When C4H9NO2Te (space group P-1, triclinic) is calculated with HSE06+D3, the volume is 9.8 Å3/atom.
We ran PBEsol on NaCa3Ta4N8 (space group R-3m) (-1.5% uniaxial strain along [11-20]) and found that its volume is 11.7 Å3/atom.
We ran PBEsol on Ni5GaP (space group P4/mmm) (+1% biaxial strain in the (100) plane) and found that its volume is 11.3 Å3/atom.
When ordered In0.5Ga0.5P (space group P3m1, trigonal) (-1.5% biaxial strain in the (0001) plane) is calculated with HSE06, the volume is 22.4 Å3/atom.
We ran optB86b-vdW on Co2PdGeSi2 (space group P4/mmm) and found that its volume is 12.5 Å3/atom.
When GeSi2TaW2 (space group Amm2, orthorhombic) (at 5 GPa) is calculated with HSE06, the volume is 14.6 Å3/atom.
We ran PBEsol on NiSc (space group Pm-3m, cubic) and found that its volume is 15.2 Å3/atom. When it is measured, the volume is 15.94 Å³/atom (diffraction).
We ran PET-OMAD-S (machine-learned potential) on Hg3Se2Sn3Te4 (space group Cm, monoclinic) and found that its volume is 27.3 Å3/atom.
When Cs3H3MoO3 (space group R3, rhombohedral) (+2% uniaxial strain along [1-100]) is calculated with r2SCAN, the volume is 20.6 Å3/atom.
When chalcopyrite AgAlSe2 is calculated with LDA, the volume is 23.3 Å3/atom. When it is measured, the volume is 23.83 Å³/atom (diffraction).
We ran HSE06 on Pb5Se6Zn (space group C2/m, monoclinic) and found that its volume is 27.7 Å3/atom.
When CuAl2-type BCr2 (-1% biaxial strain in the (001) plane) is calculated with r2SCAN, the volume is 9.1 Å3/atom. When unstrained BCr2 (I4/mcm) is measured, the volume is 9.67 Å³/atom (diffraction).
We ran LDA on GeIrMnMo (space group F-43m, cubic) and found that its volume is 13.3 Å3/atom.
We ran PBEsol on PtCu3 (space group Pmm2) (-3% uniaxial strain along [010]) and found that its volume is 12.4 Å3/atom.
We ran r2SCAN on AsIn6N5 (space group P31m, trigonal) (-2.4% uniaxial strain along [11-20]) and found that its volume is 17.1 Å3/atom.
When PdSn3 (space group Cmce, orthorhombic) is calculated with r2SCAN, the volume is 23.0 Å3/atom. In the lab, it shows a volume of 22.60 Å³/atom (diffraction).